According to rVV10, C9H5N (P-1, #2) (-1.5% biaxial strain in the (001) plane) has an average volume per atom of 10.6 Å3/atom. When unstrained C9H5N (P-1) is measured, the volume is 11.57 Å³/atom (173 K, diffraction).